compound, symmetry, system, lab value, functional, remark, magnetic moment [μB/atom]
Pu4SeS3, Pm-3m, +1.6% biaxial strain in the (001) plane, -, r²SCAN, -, 2.86
Rh2MnSe6, "C2/m, monoclinic", -, -, AM05, -, 0.19
Ca3Fe2PbO9, "P-3m1, trigonal", constrained to the Ba3Fe2PbO9 lattice, -, GGA-PBEsol, -, 0.40
VInO3, "P63/mmc, hexagonal", -, -, LDA, -, 0.40
Fe2CoGe, F-43m, "+2% biaxial strain in the (110) plane, other dimensions held", "unstrained Fe2CoGe (F-43m): saturation moment per atom 1.35 μB (polycrystal, 5 K, SQUID magnetometry at 5 T)", r²SCAN, -, 1.54
RuCoNiCu2Al5, "Amm2, orthorhombic", uniaxial strain ∥ [001]: -3.6%, -, r²SCAN, -, 0.05
Ru2Co3Ni, "Pm, monoclinic", at 4.5 gigapascals, -, optPBE-vdW, -, 0.75
Co6NiPd, Pm, -, -, r²SCAN, -, 1.50
MnNiSe2O8, P-3m1, -, -, mTASK, not the ground state, 0.58
LaY2Co4In2, C2/m, -, -, r²SCAN, -, 0.57
Fe5CoPd2Ni2, "P4/mmm, tetragonal", -2% isotropic strain within the (001) plane, -, HISS, -, 1.96
NpP, "P63/mmc, hexagonal", -, -, PBEsol+SOC, -, 1.62
Pd3Co4Ni, "Pm, monoclinic", -, -, r²SCAN, -, 1.19
SrCu3Si4O12, "Im-3, cubic", -, -, HSE06, -, 0.15
GdCuSTe, "R-3m, rhombohedral", -, -, PBEsol+SOC, -, 1.74
Mn4Co5, "I4/mmm, tetragonal", -, -, optPBE-vdW, -, 2.27
Cu2Sb-type MnAlGe, P4/nmm, "+1% uniaxial strain along [100], other dimensions held", "unstrained MnAlGe (Cu2Sb type, P4/nmm): saturation moment per atom 0.567 μB (spontaneous moment)", LDA, -, 0.66
Cd2CrAl3O8, R-3m, -, -, PBEsol0, -, 0.21
FeRh2In, "Pm-3m, cubic", -, -, LDA, -, 1.04
BaCoNi3O8, "R-3m, rhombohedral", -, -, HSE06, -, 0.08
Dy2BiO2, I4/mmm, at 2.5 GPa, -, GGA-PBEsol, -, 1.97
Ti2FeGa, F-43m, on the lattice of Mn2FeGa, -, BLYP, -, 0.00
Fe7Pd, I4/mmm, on the lattice of Fe7Ni, -, HSE12s, -, 2.62
L12 VPt3, -, -, "saturation moment per atom 0.0253 μB (Cu3Au type, atomically ordered)", r2SCAN+SOC, doubtful, 0.34
Fe4MnPd3, "P4/mmm, tetragonal", -, -, GGA-PBEsol, -, 1.93
Pd2Ni, "I4/mmm, tetragonal", FM spin arrangement, -, rVV10, -, 0.49
stannite-type CuMn2InSe4, I-42m, +1% uniaxial strain along [110], -, GGA-PBEsol, -, 0.00
ScNi2Cd, Fm-3m, on the lattice of ScPd2Cd, -, GGA-PBEsol, -, 0.00
Fe2Pt5Ni2Si, P4/mmm, -, -, HSE06, -, 1.04
Co2B, "I4/mcm, tetragonal", uniaxial strain ∥ [110]: +1%, "unstrained Co2B (Al2Cu type, I4/mcm): saturation moment per atom 0.507 μB (bulk magnetic measurements)", HSE06, "doubtful: the cells may differ in a second way, such as a distortion that only some of them made, so their differences needn't come from the stated change", 0.99
Co4Pd, I4/mmm, -, -, GGA-PBEsol, -, 1.43
CrV3C2N2, "P-6m2, hexagonal", -, -, HSE06, "doubtful: the run may have ended in a false, metastable or unconverged electronic or spin state", 0.23